Calculated properties

* C2TiW2 (Immm): SevenNet-0 (machine-learned potential) volume 11.9 Å³ per atom
* Al5Hf (Cmmm), +2% uniaxial deformation along [001]: r²SCAN-L volume 16.6 Å³ per atom
* Al2InN3 (P3m1), -1% uniaxial deformation along [0001]: DFT-r2SCAN volume 12.0 Å³ per atom
* low-temperature orthorhombic sodium cyanide (Pmmn): DFT-r2SCAN volume 15.6 Å³ per atom
* ScSnN (P-6m2): DFT-r2SCAN volume 17.4 Å³ per atom
* Hg4Zn2S3Se3 (P3m1): PET-OMAD-S (machine-learned potential) volume 24.8 Å³ per atom
* AsB4N2P (P3m1), P = 12 GPa: GFN1-xTB (tight binding) volume 8.9 Å³ per atom
* Ag2AuTeSe3Br (Cm): DFT-PBEsol volume 26.7 Å³ per atom
* MgGa2Se4 (magnesium gallium selenide) (P-42m): DFT-HSE06 volume 25.6 Å³ per atom
* GeSi3Sn2 (P3m1): GAM volume 26.0 Å³ per atom
* Be4OSe3 (P-43m): DFT-r2SCAN volume 14.1 Å³ per atom
* As2LaNiPd (I-4m2), +1.5% (110) biaxial strain: DFT-r2SCAN volume 18.7 Å³ per atom
* Cl2CuK (R-3m), +2% (0001) biaxial strain: DFT-r2SCAN volume 36.2 Å³ per atom
* HfSe3TeZr (P3m1), -2.25% uniaxial deformation along [1-100]: r²SCAN+D3(BJ) volume 26.3 Å³ per atom
* Cl4K2RbTl (P2/m): DFT-r2SCAN volume 32.9 Å³ per atom
* AgCF3O3S (R-3): rVV10 volume 14.5 Å³ per atom; vs experiment: volume 14.78 Å³/atom (100 K, diffraction)
* T2-Al2C2Mg: PET-MAD-S 1.6 (machine-learned potential) volume 11.4 Å³ per atom; vs experiment: volume 11.49 Å³/atom (298 K, diffraction)
* InN6Sc2Y3 (C2/m), +3.6% uniaxial deformation along [010]: DFT-r2SCAN volume 13.6 Å³ per atom
* BIn2N2P (Imm2): DFT-PBEsol volume 14.1 Å³ per atom
* chalcopyrite magnesium germanium arsenide, P = 2 GPa: HISS+SOC volume 23.6 Å³ per atom
* Be3CdS3Se (Pmm2), +3% uniaxial deformation along [100]: DFT-r2SCAN volume 17.8 Å³ per atom
* Ra3Sr3S5O (Cm): DFT-r2SCAN volume 29.7 Å³ per atom
* VP (vanadium phosphide) (P-6m2): MS2 volume 13.3 Å³ per atom; vs experiment: VP (P63/mmc): volume 13.62 Å³/atom (diffraction)
* AlIn3P3Sb (Pm), -2.4% uniaxial strain along [100]: PET-MAD-S 1.6 (machine-learned potential) volume 26.1 Å³ per atom
* Se2Sr (C2/m): DFT (LDA) volume 26.1 Å³ per atom
* TaAlPt3 (Cmcm): SevenNet-0 (machine-learned potential) volume 16.0 Å³ per atom
* AlRu2Si (Fm-3m): PET-OMat-S (machine-learned potential) volume 12.9 Å³ per atom
* GaIn3SSeTe2 (Cm): DFT (LDA) volume 30.1 Å³ per atom
* chalcopyrite BeGeP2: MACE-MPA-0 (machine-learned potential) volume 17.7 Å³ per atom
* TaRh (Cmcm): DFT (LDA) volume 15.4 Å³ per atom
* Mg3OSn (Pm-3m): DFT (LDA) volume 15.8 Å³ per atom
* Sc2RuMg2 (I4/mmm): DFT-PBEsol volume 20.2 Å³ per atom